Calculations on scheelite lithium gadolinium fluoride with PBE yield a cell parameter a of 5.281 angstrom and a lattice parameter c of 11.058 angstrom. With HSE06, we obtain for tetragonal bismuth oxide bromide a calculated direct gap Eg^dir of 3.75 eV. Experimentally, it has a smallest direct gap of 3.0 eV (293 K, optical absorption). With SCAN, we obtain for altaite (lead telluride) an elastic constant C33 of 114 GPa, an elastic constant C44 of 15.6 GPa and an elastic constant C66 of 15.6 GPa. In experiments on it, the C44 is 13.43 GPa (altaite, 298 K). Calculations on Th3N4 (R-3m) with rVV10 yield a cell parameter a of 3.908 angstrom and a lattice parameter c of 27.833 angstrom. In the lab, Th3N4 (R-3m) shows a = 3.87, c = 27.39 Å (hexagonal). Calculations on body-centered cubic molybdenum with optB86b-vdW yield a longitudinal sound speed of 6.50 km s⁻¹, a transverse acoustic velocity of 3.45 km s⁻¹ and a Debye temperature TD of 458 K. Experiment gives Mo (Im-3m) a longitudinal speed of sound of 6250 m/s (298 K), a transverse speed of sound of 3.35 km/s (polycrystal, 295 K) and a Debye temperature of 460 K (bcc). With PBE0, we obtain for RbAuCl4 (C2/c) an atomic volume of 31.9 Å³/atom. Measurements on it find a volume of 29.33 Å³/atom (diffraction). Calculations on Fe2 Lu1 O4 (R-3m) with BEEF-vdW yield an atomic volume of 12.5 Å³/atom. In the lab, it shows a volume of 12.34 Å³/atom (diffraction). With r2SCAN+D4, we obtain for 1T-titanium diselenide a heat of formation of -1.31 eV atom⁻¹. Calculations on Cs2SnI6 (cesium hexaiodostannate) (Fm-3m) with r2SCAN0 (remark: without LO-TO splitting) yield an ω_max(Γ) of 167 cm⁻¹. With vdW-DF-cx, we obtain for ZnSb2O6 (zinc antimonate) (P4_2/mnm) a calculated E_gap of 0.79 eV. As measured, it has a band gap of 3.38 eV (tri-rutile, single crystal, optical absorption). Calculations on elpasolite cesium silver bismuth chloride with HSEsol yield a calculated direct gap Eg^dir of 3.78 eV. Calculations on spinel silicon nitride (using the r²SCAN-relaxed structure) with mBJ yield a calculated E_gap of 4.83 eV. When it is measured, the band gap is 4.8 eV (cubic spinel, powder, soft X-ray absorption and emission spectroscopy). With BLYP, we obtain for Tl2Te (thallium(I) telluride) (C2/c) (remark: it relaxed far from the starting structure) an atomic volume of 44.1 Å³/atom. As measured, it has a volume of 32.68 Å³/atom (293 K, diffraction). Calculations on half-Heusler MnPtSn (F-43m) with optB88-vdW yield a cell parameter a of 6.208 angstrom. As measured, it has a = 6.264 Å (diffraction). Calculations on CrF3 (chromium(III) fluoride) (R-3c) with optB86b-vdW yield an atomic volume of 11.5 Å³/atom. Calculations on beta-pyrochlore CsOs2O6 with HSE06+D3 yield an atomic volume of 14.3 Å³/atom. Calculations on wolframite-type MgWO4 (P2/c) with HSE06 yield a heat of formation of -2.45 eV atom⁻¹. In the lab, it shows a formation enthalpy of -1516 kJ/mol, or -2.619 eV/atom (298 K). Calculations on Sc5 Sn3 (P6_3/mcm) with r2SCAN yield a cell parameter a of 8.424 angstrom and a lattice parameter c of 6.094 angstrom. Measurements on it find a = 8.35, c = 6.055 Å (diffraction). Calculations on rock-salt rubidium bromide (Fm-3m) with vdW-DF2 yield a cell parameter a of 7.005 angstrom. Experimentally, it has a = 6.889 Å (fcc, 298 K). With r2SCAN+rVV10, we obtain for PtSe2 (platinum diselenide) (P-3m1) (remark: without LO-TO splitting) an ω_max(Γ) of 228 cm⁻¹. Calculations on CaTa2O6 (calcium metatantalate) (Pnma) (based on the r²SCAN-rVV10 crystal structure) with r2SCAN yield an ε_inf of 4.57. With MS2, we obtain for zinc-blende beryllium selenide a heat of formation of -0.93 eV atom⁻¹. Calculations on wurtz-kesterite Li2ZnSnSe4 with HSEsol yield a calculated E_gap of 2.59 eV. Experimentally, it has a band gap of 1.87 eV (monoclinic). Calculations on WOCl4 (tungsten oxytetrachloride) (I4) with HSE06+D3 (remark: D3 may have made this false; without LO-TO splitting) yield an ω_max(Γ) of 868 cm⁻¹.